{"compound": "SrAg2Te2", "space_group": "C2/c", "system": "(001) surface, 10.1 Å film", "method": "DFT-PBEsol", "electron affinity (EA) [eV]": 3.3}
{"compound": "Ru1 Ti3", "space_group": "Fm-3m, No. 225", "system": "(110)-oriented surface, 8.8 Å slab", "method": "DFT (r2SCAN)", "vacuum work function [eV]": 4.1}
{"compound": "La4Pt4MgIn", "space_group": "P4/m", "method": "r2SCAN-L", "DOS within ~0.4 eV of E_F [states/eV per atom]": 0.673}
{"compound": "Ba6 N1 Pd1", "space_group": "R-3, No. 148", "system": "As-for-N substitution, substituted fraction x = 1/4", "method": "AM05", "DOS within ~0.4 eV of E_F [states/eV per atom]": 0.859}
{"compound": "Cu1 K5 Sb2", "space_group": "R-3m, No. 166", "method": "HISS", "theoretical E_g^dir [eV]": 1.932}
{"compound": "La3 Pd5 Si1", "space_group": "C2/m, No. 12", "method": "DFT (r2SCAN)", "DOS within ~0.4 eV of E_F [states/eV per atom]": 0.486}
{"compound": "beta-MoSi2", "space_group": "P6_222, No. 180", "system": "Pb-for-Mo substitution, substituted fraction x = 1/9", "method": "SCAN+rVV10", "theoretical HOMO-LUMO gap [eV]": 0.000}
{"compound": "ordered Hf0.5Zr0.5Ag", "space_group": "P4mm, No. 99", "system": "(110)-oriented surface, 4.8 Å slab", "method": "DFT (r2SCAN)", "mean nearest-neighbor separation [Å]": 2.828, "height difference between the highest and lowest nuclei in the film [Å]": 2.782, "shortest interatomic contact [Å]": 2.809}
{"compound": "ordered InCl0.6I0.4", "space_group": "C2/m, No. 12", "method": "GW (G0W0 from PBEsol)", "theoretical band gap E_g [eV]": 2.1}
{"compound": "Cu5 Rh1", "space_group": "R32, No. 155", "system": "(10-10)-oriented surface, 6.4 Å slab", "method": "DFT-PBEsol", "DOS within ~0.2 eV of E_F [states/eV per atom]": 0.602}
{"compound": "Cu2 Ge1 S2 Te2 Zn1", "space_group": "Fmm2, No. 42", "system": "Si-for-Ge substitution, substituted fraction x = 1/4", "method": "BEEF-vdW", "remark": "doubtful: it includes the strain energy of another functional's geometry", "substitutional energy [eV]": -0.3}
{"compound": "Hf2ZrNbS8", "space_group": "Pm", "method": "r2SCAN+rVV10+SOC", "heat of formation [eV atom⁻¹]": -1.7}
{"compound": "Mg1 Ru2 Sc3", "space_group": "P4/mmm, No. 123", "method": "DFT-PBEsol", "DOS within ~0.4 eV of E_F [states/eV per atom]": 0.574}
{"compound": "Zr6AlGaSe2", "space_group": "Amm2", "method": "DFT-PBEsol", "B_0 [GPa]": 116}
{"compound": "Ge2 Ru2 Sr1", "space_group": "I4/mmm, No. 139", "system": "(101)-oriented surface, 7.9 Å slab", "method": "WC", "theoretical band gap E_g [eV]": 0.0}
{"compound": "Ag1 Pt8", "space_group": "I4/mmm, No. 139", "system": "(100)-oriented surface, 15.1 Å slab", "method": "DFT-PBEsol", "surface energy σ [J/m²]": 2.1}
{"compound": "As4 Ca1 Mg5", "space_group": "P-3m1, No. 164", "system": "(11-20)-oriented surface, 6.4 Å slab", "method": "DFT-PBEsol", "valence band maximum below the vacuum level [eV]": 4.5}
{"compound": "CsPSSe2", "space_group": "Immm", "method": "DFT-PBEsol", "lowest optical phonon frequency at Γ (imaginary shown as negative) [1/cm]": 27.43}
{"compound": "C3 Hf2 Ta2", "space_group": "R3m, No. 160", "method": "AM05", "remark": "doubtful: the average over energy may be far from the value at the Fermi level itself, and can even change the other way", "DOS within ~0.4 eV of E_F [states/eV per atom]": 0.429}
{"compound": "Cu1 In1 Pt2", "space_group": "P4/mmm, No. 123", "method": "DFT-PBEsol", "elastic tensor component C33 [GPa]": 259.8, "elastic tensor component C44 [GPa]": 85.02, "isotropic Poisson ratio (VRH)": 0.340, "longitudinal sound velocity v_l (polycrystalline) [km s⁻¹]": 4.344, "S-wave velocity of the polycrystalline material [km s⁻¹]": 2.140, "elastic Debye temperature θ_D [K]": 289.0}
{"compound": "Ag1 Si1 Y1", "space_group": "Pnma, No. 62", "system": "(010)-oriented surface, 8.3 Å slab", "method": "v2-sregTM", "DOS within ~0.2 eV of E_F [states/eV per atom]": 0.320}
{"compound": "Ca2 Ga4 In1 Zn3", "space_group": "P-4m2, No. 115", "system": "neutral H in an interstitial position, 30-atom cell, chemical potentials of the pure elements", "method": "PET-OMAD-S (machine-learned potential)", "E_form [eV]": 0.3}
{"compound": "H2 In1 O5 P1", "space_group": "P-1, No. 2", "method": "hybrid DFT (HSE06)", "a [Å]": 5.505, "cell length b [Å]": 5.522, "lattice parameter c [Å]": 6.606, "measured": "a = 5.434, c = 6.545 Å (single crystal, single-crystal X-ray diffraction, on the paper's own axes)"}
{"compound": "Br1 Cu1 Hg1 Se1", "space_group": "Pmma, No. 51", "system": "Cd-for-Hg substitution (site 2 of 2), substituted fraction x = 1/8", "method": "Hartree-Fock", "theoretical largest E_g near the Fermi energy [eV]": 8.374, "theoretical HOMO-LUMO gap [eV]": 8.374}